Simulation summary

W3MoO12 in No. 75
functional: GGA-PBEsol
unit-cell edge length a: 5.223 Å
unit-cell parameter c: 7.901 Å

In4AlP5 in R3m, Ge substituting for P (site 1 of 5), 5% Ge
functional: GGA-PBEsol
unit-cell edge length a: 4.103 Å
unit-cell parameter c: 50.42 Å
doped-site bond distance d_avg, averaged over the 4 nearest neighbours: 2.519 Å
change in average atomic volume: 0.652 %

MgZnO2 in No. 166
functional: GGA-PBE
unit-cell edge length a: 3.037 Å
unit-cell parameter c: 29.73 Å

SnWO5 in No. 51
functional: rev-vdW-DF2
unit-cell edge length a: 3.873 Å
unit-cell parameter b: 3.721 Å

Hf3ZrS8 in No. 10
functional: PBE+D3(BJ)
unit-cell edge length a: 6.256 Å
unit-cell parameter b: 3.613 Å
unit-cell parameter c: 11.49 Å
ρ_calc: 5.645 g/cm^3
average nearest-neighbour interatomic distance: 2.542 Å
∠(a, c) of the conventional cell: 90.01 deg

W2MoN3 in P-6m2, under +2% of biaxial strain in the (0001) plane
functional: GGA-PBEsol
unit-cell edge length a: 2.901 Å
unit-cell parameter c: 8.470 Å

Ga5AlAsSb5 in No. 8, Sn_Ga (site 4 of 5), 20% Sn substitution
functional: GGA-PBE
unit-cell edge length a: 16.25 Å
unit-cell parameter b: 4.434 Å
unit-cell parameter c: 10.53 Å
doped-site bond distance d_avg, averaged over the 4 nearest neighbours: 2.822 Å
change in average atomic volume: 5.140 %

La3Al3N2O6 in No. 8
functional: GGA-PBEsol
unit-cell edge length a: 12.15 Å
unit-cell parameter b: 5.846 Å
unit-cell parameter c: 7.157 Å

SiGeO4 in No. 65, Ga_Ge, -2.25% equibiaxial strain parallel to (001), a {001} plane of the underlying tetragonal lattice, Ga doping level 25%
functional: GGA-PBEsol
unit-cell edge length a: 5.926 Å
unit-cell parameter b: 5.991 Å
unit-cell parameter c: 2.837 Å
doped-site bond distance d_avg, averaged over the 6 nearest neighbours: 1.910 Å
change in average atomic volume: 0.435 %

zinc-blende SiGe
functional: r²SCAN
unit-cell edge length a: 5.546 Å
ρ_calc: 3.922 g/cm^3
average nearest-neighbour interatomic distance: 2.401 Å
average distance from Ge to its 4 nearest neighbors: 2.401 Å

TaMoS2Se2 in P-6m2, V substituting for Mo, 1 in 4
functional: PBE+D3(BJ)
unit-cell edge length a: 3.289 Å
unit-cell parameter c: 12.29 Å
doped-site bond distance d_avg, averaged over the 6 nearest neighbours: 2.482 Å
change in average atomic volume: -0.227 %

K2AgTaS4 in No. 70
functional: GGA-PBE
unit-cell edge length a: 5.971 Å
unit-cell parameter b: 13.52 Å
unit-cell parameter c: 23.14 Å
ρ_calc: 3.522 g/cm^3
average nearest-neighbour interatomic distance: 2.608 Å
minimum distance between any two atoms: 2.301 Å
measured: a = 5.929, b = 13.197, c = 22.645 Å (diffraction, on the paper's own axes)

Li2CuSn in No. 216, Ni_Cu, 25% Ni substitution
functional: r²SCAN
unit-cell edge length a: 6.218 Å
change in average atomic volume: -1.534 %

γ-TaNO
functional: GGA-PBE
unit-cell edge length a: 13.16 Å
unit-cell parameter b: 3.890 Å
unit-cell parameter c: 6.755 Å
ρ_calc: 8.506 g/cm^3
average nearest-neighbour interatomic distance: 1.958 Å
∠(a, c) of the conventional cell: 107.6 deg
measured: a = 12.931, b = 3.874, c = 6.698 Å (powder X-ray diffraction, on the paper's own axes)

MoSSe, nanosheet, in-plane strain ε_xx = ε_yy = +1%
functional: GGA-PBEsol
unit-cell edge length a: 3.232 Å
separation of the outermost nuclei along the surface normal: 3.202 Å

FeNiN in No. 123
functional: GGA-PBE
unit-cell edge length a: 2.794 Å
unit-cell parameter c: 3.729 Å
measured: a = 2.83, c = 3.713 Å (filled-up AuCu I type (tP3))